RaPb2Br6 (P-31m) / r2SCAN+rVV10 / hole mass (in the ab plane): 4.5 m_e / hole mass (along c): 1.4 m_e
monoclinic RaMn(PO4)2 (#12) / r2SCAN+U / mean spins with what they induce (Mn): 3 μB
CsYbAlSe3 (Cmcm) / r2SCAN+rVV10 / electrons per atom (filled shells, Se 4p): 4.7 / band centre from the Fermi level (filled shells, Se 4p): -4.23 eV
monoclinic intermetallic VMn4Ru (#5) / DFT (r2SCAN) / log moment slope with log volume: 1.41 / hydrostatic bulk modulus: 98.8 GPa
orthorhombic Mo2O3F (#63) / r2SCAN+U / states at the Fermi level per eV per atom of its element (Mo 4d): 0.13 / states at the Fermi level per eV per atom of its element (O 2p): 0.078 / states at the Fermi level per eV per atom of its element (F 2p): 0.002
monoclinic intermetallic Ni3Cu2Zn2 (#12) / DFT (r2SCAN) / electrons per atom (filled shells, Ni 3d): 9.0 / band centre from the Fermi level (filled shells, Ni 3d): -1.66 eV / electrons per atom (filled shells, Cu 3d): 9.8 / band centre from the Fermi level (filled shells, Cu 3d): -3.23 eV / electrons per atom (filled shells, Zn 3d): 10 / band centre from the Fermi level (filled shells, Zn 3d): -7.66 eV
Tl3La2TbS6 (C2/m) / r2SCAN+rVV10 / mean Bader basin volume (Tl): 30.8 Å³ / mean Bader basin volume (La): 21.2 Å³ / mean Bader basin volume (Tb): 16.4 Å³ / mean Bader basin volume (S): 30.5 Å³
orthorhombic intermetallic ZrVIr (#74) / DFT (r2SCAN) / elastic constant (C11): 296 GPa / elastic constant (C12): 122 GPa / elastic constant (C13): 209 GPa / elastic constant (C22): 423 GPa / elastic constant (C23): 128 GPa / elastic constant (C33): 317 GPa
rhombohedral lithium tantalum niobium oxide Li2TaNbO6 (#146) / DFT (r2SCAN) / electron density of states mass: 6.9 m_e / effective density of conduction states at 300 K: 4.6e+20 per cm³ / distance to the next conduction band: 0.00 eV / hole mass: 3.2 m_e / hole density of states mass: 4.6 m_e / effective density of valence states at 300 K: 2.5e+20 per cm³
trigonal intermetallic Ba2Pd4InSn (#164) / DFT (r2SCAN) / quadrupole coupling size (In): 369 MHz / highest NQR line (In): 61.5 MHz / field gradient Vzz (Sn): 14.7 ×10²¹ V/m² / field gradient's asymmetry (Sn): 0.00
monoclinic intermetallic Fe2RuPt8 (#12) / DFT (r2SCAN) / resistivity times mean free path along worst axis: 19.0 ×10⁻¹⁶ Ω m² / spin polarisation of current: 40 %
orthorhombic vanadium platinum boride VPtB (#63) / DFT (r2SCAN) / colour CIELAB (L*): 82 / colour CIELAB (a*): -1 / colour CIELAB (b*): 3 / colour CIELAB (C*): 3
AuBe5-type ZrNi5 (#216) / DFT (r2SCAN) / formation energy: -0.30 eV/atom; vs observed: formation enthalpy = -210 kJ/mol
hexagonal hafnium ruthenium germanide HfRuGe (#189) / DFT (r2SCAN) / states at the Fermi level: 0.36 per eV per atom
Zr2Au2In (P4/mbm) / DFT (r2SCAN) / states at Fermi level with spin-orbit coupling: 0.49 per eV per atom
Mg3In3Sn2 (Pmmm) / DFT (r2SCAN) / interband ε2 (3 eV): 9.4 / interband ε2 (5 eV): 1.5